| Compound | Symmetry | System | Theory | Remark | Result | lab value |
|---|---|---|---|---|---|---|
| tetragonal AuGa4Pd3Sr2 | P-4m2, No. 115 | In atom occupying a Ga lattice site (InGa) (site 1 of 3), site fraction 1/16 | r2SCAN+rVV10 | - | DOS within ~0.4 eV of EF 0.471 states/eV per atom | - |
| hexagonal MoNi3 | P6_3/mmc, No. 194 | - | GGA-PBEsol | - | DOS within ~0.4 eV of EF 1.069 states/eV per atom | - |
| tetragonal CaGaZn3 | I4mm, No. 107 | Hg atom occupying a Ga lattice site (HgGa), site fraction 1/5 | GGA-PBEsol | - | DOS within ~0.4 eV of EF 0.415 states/eV per atom | - |
| triclinic InSe3Sn | P-1, No. 2 | neutral Se antisite on the In site (SeIn), supercell size: 30 atoms | HISS | - | DOS within ~0.4 eV of EF 0.158 states/eV per atom | - |
| monoclinic C2N5Ti7 | C2/m, No. 12 | P atom occupying a N lattice site (PN) (site 2 of 3), doped with 20% phosphorus | r²SCAN | - | DOS within ~0.4 eV of EF 0.397 states/eV per atom | - |
| Ta2NbNi3Al6 | Cm | neutral Al vacancy (site 1 of 6), 36-atom cell | GGA-PBEsol | - | DOS within ~0.4 eV of EF 0.678 states/eV per atom | - |
| rhombohedral GeSc8Se4Sn3 | R-3m, No. 166 | - | LDA | - | DOS within ~0.4 eV of EF 0.428 states/eV per atom | - |
| TiPt4Ni3Si8 | Pm | - | optPBE-vdW | - | DOS within ~0.4 eV of EF 0.422 states/eV per atom | - |
| LaCu4AsP2 | P4/nmm | neutral La vacancy, 32-atom cell | r²SCAN | - | DOS within ~0.4 eV of EF 0.277 states/eV per atom | - |
| hexagonal B4HfTa | P6/mmm, No. 191 | - | AM05 | doubtful | DOS within ~0.4 eV of EF 0.236 states/eV per atom | - |
| monoclinic IrMg2Zn2 | C2/c, No. 15 | Au atom occupying a Zn lattice site (AuZn), site fraction 1/12 | GGA-PBEsol | - | DOS within ~0.4 eV of EF 0.338 states/eV per atom | - |
| Cu2SiSe4 | I-42m | neutral Cu vacancy, 35-atom cell | HISS | - | DOS within ~0.4 eV of EF 0.615 states/eV per atom | - |
| antiperovskite AlCTi3 | - | Br atom occupying a C lattice site (BrC), doped with 25% bromine | r2SCAN+SOC | - | DOS within ~0.4 eV of EF 0.763 states/eV per atom | - |
| ZnV2O4 | I41/amd | - | GGA-PBEsol | not the ground state | DOS within ~0.4 eV of EF 0.655 states/eV per atom; electron spin polarization in an energy window around EF 70.75 %; largest atomic spin magnetic moment 1.499 μB | ordered moment = 0.65 μB (for V, 1.8 K, neutron powder diffraction) |
| cubic TaW7 | Pm-3, No. 200 | Zr atom occupying a Ta lattice site (ZrTa), site fraction 1/8 | GGA-PBEsol | doubtful | DOS within ~0.4 eV of EF 0.515 states/eV per atom | - |
| tetragonal Se5Sr4Y | I4/m, No. 87 | Hf atom occupying a Sr lattice site (HfSr), site fraction 1/16 | GGA-PBEsol | - | DOS within ~0.4 eV of EF 0.258 states/eV per atom | - |
| triclinic CoMgZn11 | P-1, No. 2 | neutral vacant Zn site (VZn) (next to 1 Co, 1 Mg and 12 Zn), supercell size: 26 atoms | GGA-PBEsol | doubtful: a label or description may not fit the structure that was computed | DOS within ~0.4 eV of EF 0.337 states/eV per atom | - |
| tetragonal AgAu4Mg2Zn | P4/mmm, No. 123 | neutral interstitial N atom (N_{i}), supercell size: 32 atoms | GAM | - | DOS within ~0.4 eV of EF 0.259 states/eV per atom | - |
| W3Mo3Ru7 | R3m | - | optPBE-vdW | - | DOS within ~0.4 eV of EF 1.030 states/eV per atom | - |
| PbNbF6 | Fm-3m | Bi substituting for Nb, 1 in 4 | BEEF-vdW | - | DOS within ~0.4 eV of EF 0.755 states/eV per atom | - |
| orthorhombic CoTi3 | Cmcm, No. 63 | - | LDA | - | DOS within ~0.4 eV of EF 1.316 states/eV per atom | - |
| D019 InTi3 | P6_3/mmc, No. 194 | Na atom occupying a Ti lattice site (NaTi), doped with 16.7% sodium | AM05 | - | DOS within ~0.4 eV of EF 1.347 states/eV per atom | - |
| CaSn2Bi2 | Cmcm | neutral Bi vacancy (next to 4 Bi, 4 Ca and 4 Sn), 30-atom cell | HSE | - | DOS within ~0.4 eV of EF 0.404 states/eV per atom | - |
| monoclinic AlGaS2Te | Cm, No. 8 | - | BEEF-vdW | - | DOS within ~0.4 eV of EF 0.143 states/eV per atom | - |